Calculated properties

| Compound | Symmetry | Case | Theory | Volume [Å³ per atom] | observed |
|---|---|---|---|---|---|
| CaCu5-type LaCo5 | P6/mmm, #191 | +0.75% biaxial strain in the (0001) plane | MACE-MPA-0 (machine-learned potential) | 15 | unstrained LaCo5 (P6/mmm): volume = 14.96 Å³/atom (diffraction) |
| Ba2SrHf3O9 | Cmmm, #65 | at 5 GPa | PET-OMat-S (machine-learned potential) | 14 | - |
| TaWS2Se2 | P-6m2, #187 | +3% biaxial strain in the (0001) plane | PBE+D3(BJ) | 20 | - |
| TaCoAl2 | Fmmm, #69 | +1.6% uniaxial strain along [010] | PET-OMat-S (machine-learned potential) | 15 | - |
| GeO2 | P6422 | - | DFT (r2SCAN) | 16 | GeO2 (P42/mnm): volume = 9.23 Å³/atom (diffraction) |
| GeSe2 | P6222, #180 | - | PET-OMat-S (machine-learned potential) | 36 | - |
| TiSiO4 | Cmmm, #65 | -1% biaxial strain in the (001) plane | DFT (PBE) | 9 | - |
| PbSi5C6 | P3m1, #156 | -1.2% biaxial strain in the (0001) plane | DFT (PBE) | 11 | - |
| SiC | P3m1, #156 | - | non-SCC DFTB (tight binding) | 11 | SiC (R3m): volume = 10.33 Å³/atom (diffraction) |
| vacancy-ordered double perovskite Cs2PtBr6 | - | - | DFT (r2SCAN) | 35 | - |
| TiRu3O8 | Immm, #71 | - | DFT (PBE) | 11 | - |
| InGa | R-3m | - | SevenNet-0 (machine-learned potential) | 24 | - |